DFT results

PBE gives ordered In$_{0.5}$Ga$_{1.5}$O$_{3}$ (R3) (+1.5% strain along the [0001] axis, no transverse cell relaxation) a calculated minimum vertical band gap of 2.155 eV. In experiments on In0.5Ga1.5O3 (alloy, monoclinic beta-Ga2O3 type (dominant), C2/m), the band gap is 4.55 eV (film).
r²SCAN predicts that YScGa$_{4}$N$_{6}$ (Cm) (-0.8% isotropic strain within the (100) plane) has a calculated minimum vertical band gap of 3.143 eV.
PBEsol gives BaSrZr2O6 (R3m) a calculated minimum vertical band gap of 3.241 eV.
RPBE predicts that a sheet of NaSbSeTe (-2.4% uniaxial strain along a shortest lattice vector) has a calculated minimum vertical band gap of 0.660 eV.